First-principles data

1. CaTiFe4P4 [P4/mmm, no. 123]: r2SCAN+rVV10 largest local moment 0.34 μB, spontaneous magnetization 0.00 T, Fermi-level spin polarization magnitude 0.0 %, FM stabilisation energy against the most favourable competing order 0.0 meV per magnetic atom
2. Mg2TiH6 [I4/mmm, no. 139]: DFT-r2SCAN largest local moment 0.53 μB, spontaneous magnetization 0.00 T, Fermi-level spin polarization magnitude 0.0 %, FM stabilisation energy against the most favourable competing order -94.7 meV per magnetic atom
3. Fe4GeN5 [P1]: DFT-r2SCAN largest local moment 3.32 μB, spontaneous magnetization 0.41 T, Fermi-level spin polarization magnitude 98 %
4. FeTiS2 [P-3m1, no. 164]: r2SCAN+rVV10 largest local moment 2.98 μB, spontaneous magnetization 0.44 T, Fermi-level spin polarization magnitude 65 %, FM stabilisation energy against the most favourable competing order 22 meV per magnetic atom
5. MnPSe4 [I-4]: DFT-r2SCAN largest local moment 3.85 μB, spontaneous magnetization 0.29 T, Fermi-level spin polarization magnitude 100 %, FM stabilisation energy against the most favourable competing order 10.8 meV per magnetic atom
6. MnFeCoSi [P4_2/mmc, no. 131]: DFT-r2SCAN largest local moment 2.85 μB, spontaneous magnetization 1.08 T, Fermi-level spin polarization magnitude 99 %, FM stabilisation energy against the most favourable competing order 65 meV per magnetic atom [experiment: MnFeCoSi (F-43m): ordered moment = 2.22 μB (polycrystal, for Mn, 295 K, XMCD sum rules), saturation moment per atom = 1.012 μB (5 K, SQUID magnetometry)]
7. CoBe [Pm-3m]: DFT-r2SCAN (remark: the magnetic order is undecided) largest local moment 0.51 μB, spontaneous magnetization 0.31 T, Fermi-level spin polarization magnitude 64 %, FM stabilisation energy against the most favourable competing order 3.1 meV per magnetic atom
8. CoC4N3 [C2/m, no. 12]: r2SCAN+rVV10 largest local moment 1.66 μB, spontaneous magnetization 0.00 T, FM stabilisation energy against the most favourable competing order -81 meV per magnetic atom
9. La6CoBi2 [P2_1/c, no. 14]: DFT-r2SCAN largest local moment 0.29 μB, spontaneous magnetization 0.11 T, Fermi-level spin polarization magnitude 0.0 %, FM stabilisation energy against the most favourable competing order 40.2 meV per magnetic atom
10. KGd2CrS5 [Cmcm, no. 63]: DFT-PBE largest local moment 6.85 μB, spontaneous magnetization 0.00 T, FM stabilisation energy against the most favourable competing order -13.8 meV per magnetic atom
11. Sr2TiVO6 [I4/mmm, no. 139]: r2SCAN+U largest local moment 0.75 μB, spontaneous magnetization 0.00 T, FM stabilisation energy against the most favourable competing order -18 meV per magnetic atom
12. Ba4Cr2WMoO12 [R-3m, no. 166]: r2SCAN+U largest local moment 2.34 μB, spontaneous magnetization 0.00 T, FM stabilisation energy against the most favourable competing order -109 meV per magnetic atom
13. RaMn2ReO6 [P1, no. 1]: DFT-r2SCAN largest local moment 3.28 μB, spontaneous magnetization 0.00 T, FM stabilisation energy against the most favourable competing order -90 meV per magnetic atom